When a neutral missing Mo atom (v_Mo) (next to 2 Mo and 6 W) in W₃Mo₅ (Im3̄m, #229) (32-atom cell) is calculated with HSE, the density of electronic states g(E) within roughly 0.4 eV on either side of the Fermi level is 0.396 states/eV per atom.
We ran r²SCAN on Nb₁₃W₃ (Amm2, #38) and found that its density of electronic states g(E) within roughly 0.4 eV on either side of the Fermi level is 1.135 states/eV per atom.
We ran mBEEF on Ti₆Ir₇Al₁₆ (Fm3̄m, #225) and found that its density of electronic states g(E) within roughly 0.4 eV on either side of the Fermi level is 0.518 states/eV per atom.
We ran LDA on Ag₂Au₆Ga₂Sb (Cm, #8) and found that its density of electronic states g(E) within roughly 0.4 eV on either side of the Fermi level is 0.301 states/eV per atom.
We ran HISS on In incorporated on the Ag sublattice (In_Ag) in PtAg₃ (Pm3̄m, #221) (1 in 24) and found that its density of electronic states g(E) within roughly 0.4 eV on either side of the Fermi level is 0.184 states/eV per atom.
When EuPt2 (Fd-3m) is measured, the ordered moment is 7 μB (single crystal, for Eu, magnetization). We ran mBEEF on cubic Laves phase EuPt₂ and found that its density of electronic states g(E) within roughly 0.4 eV on either side of the Fermi level is 2.263 states/eV per atom, its DOS spin polarization near E_F is 78.05 % and its highest spin magnetic moment among all atomic sites is 6.692 Bohr magnetons.
When Y₁₀Sn₃Te₃ (P6̄2m, #189) is calculated with MN15-L, the density of electronic states g(E) within roughly 0.4 eV on either side of the Fermi level is 0.757 states/eV per atom.
When La incorporated on the Sr sublattice (La_Sr) in Sr₂Au₄AlSn₃ (P4̄m2, #115) (1 in 6) is calculated with GGA-PBEsol, the density of electronic states g(E) within roughly 0.4 eV on either side of the Fermi level is 0.380 states/eV per atom.